- Ba$_4$N$_2$HBr (space group R$\bar{3}$m), biaxially strained by -1.5% in the (0001) plane: HSE calculated energy gap 2.00 eV
- Al$_4$NP$_2$As (space group R3m): GFN1-xTB (tight binding) G$_{Hill}$ 29.73 GPa, aggregate Young's modulus Y (VRH) 78.47 GPa, C$_{11}$ 117.0 GPa, C$_{12}$ 61.10 GPa, C$_{13}$ 40.29 GPa, C$_{33}$ 135.8 GPa
- BaAgAuSe2 (space group Cmme): r2SCAN+SOC volume 25.6 Å³ per atom
- RbAgHfF6 (space group P312): r²SCAN ρ 4.488 g/cm³, average nearest-neighbor distance 2.150 Å, lattice parameter a 6.091 Å, cell length c 5.595 Å, Rb-site bond length averaged over the 6 nearest neighbours 2.833 Å
- monoclinic magnesium tungsten oxide: r²SCAN wavenumber of the lowest-lying optical phonon at the Brillouin zone centre (negative if imaginary) 97.71 cm^-1
- PbCdSe$_2$ (space group R$\bar{3}$m), +2% uniaxial deformation along [0001], cell otherwise fixed: HSE calculated direct band gap 1.362 eV
- Zr$_3$CuAu$_2$Ga$_3$Sn$_3$ (space group P$\bar{1}$), (010) in-plane biaxial strain of -3%, no out-of-plane cell relaxation: PET-MAD-S 1.6 (machine-learned potential) elastic strain energy 27.12 meV/atom, average in-plane stress (tensile positive) -8.410 GPa
- ZnHgSn$_2$O$_6$ (space group R3): GW (G0W0@r2SCAN) calculated direct band gap 1.983 eV
- Y$_2$AgAuTe (space group P$\bar{6}$m2): TM density of states within about 0.2 eV of the Fermi energy 1.031 states/eV per atom
- Cd$_2$HgS$_2$Te (space group Imm2): r²SCAN E$_f$ -0.55 eV/atom
- Mg2Cd3Se5 (space group R3m): GGA-PBEsol wavenumber of the lowest-lying optical phonon at the Brillouin zone centre (negative if imaginary) 24.32 cm^-1
- hexagonal iron germanide: r²SCAN lattice parameter a 4.992 Å, cell length c 4.122 Å, ρ 7.194 g/cm³, average nearest-neighbor distance 2.502 Å; vs observed: a = 4.998, c = 4.051 Å (single crystal, 293 K, single-crystal X-ray diffraction)
- HfZrCdAg (space group P4mm): GGA-PBEsol ρ × λ (directional average) 17.42 10⁻¹⁶ Ω m², in-plane ρλ product 17.80 10⁻¹⁶ Ω m², c-axis resistivity–mean free path product 16.70 10⁻¹⁶ Ω m², Voigt-Reuss-Hill Poisson ratio ν$_{VRH}$ 0.327, longitudinal sound velocity v$_l$ (polycrystalline) 3.975 km s⁻¹, v$_t$ (polycrystal) 2.014 km s⁻¹
- L12 VIr$_3$: GGA-PBEsol (remark: without LO-TO splitting) highest Γ-point phonon frequency 185 cm^-1
- CuMgZnAlS$_4$ (space group I$\bar{4}$): GGA-PBEsol conduction-band effective mass 0.21 m0
- copper germanium sulfide (space group Imm2), uniaxially strained by -1.5% along [010]: vdW-DF-cx volume 18.5 Å³ per atom